DFT results

SevenNet-0 (machine-learned potential) gives Ta3NbSe10 (Pmm2) a formation energy of -0.45 eV/atom. rev-vdW-DF2 gives α-SnS (+0.5% axial strain in the [001] direction) a lattice constant a of 11.33 Å, a lattice constant b of 4.018 Å, a lattice constant c of 4.338 Å, a density of 5.069 g/cm³, a mean distance to the nearest neighbour of 2.650 Å and a shortest distance from S to its first shell of neighbours of 2.650 Å. Measurements on SnS (orthorhombic layered, Pnma) find a = 3.98, b = 4.33, c = 11.18 Å (on the paper's own axes). Measurements on unstrained SnS (Pnma) find a density of 5.08 g/cm³ (288 to 298 K). PET-OMat-S (machine-learned potential) predicts that Rb2SrPbBr6 (P21/c) (-2.4% uniaxial strain along [100]) has a volume of 39.5 Å³/atom. PBEsol predicts that Tl2SnPbI6 (P4/mmm) has a density of 5.411 g/cm³, a mean distance to the nearest neighbour of 3.299 Å, a lattice constant a of 8.647 Å, a lattice constant c of 6.141 Å and a mean distance from the Tl site to its 12 nearest neighbours of 4.330 Å. WC gives AsTaO4 (Pmn21) (remark: doubtful: it includes the strain energy of another functional's geometry) a formation energy of -2.00 eV/atom. rev-vdW-DF2 predicts that PbSi2C2Sn (P3m1) (under uniaxial strain of -3.6% in the [0001] direction, other dimensions fixed) (remark: doubtful) has an energy relative to the unstrained cell of 7.942 meV/atom. PBEsol gives hexagonal La2O2S ((10-10)-plane biaxial strain: -1.2%) a hole mass (harmonic mean over directions) of 1.540 m_e, an energy relative to the unstrained cell of 3.230 meV/atom and a mean in-plane stress, positive in tension of -2.161 GPa. LDA (VWN) gives CsCl-type MnPd (-1% axial strain in the [001] direction) a net magnetic moment of 0.00 μB/atom.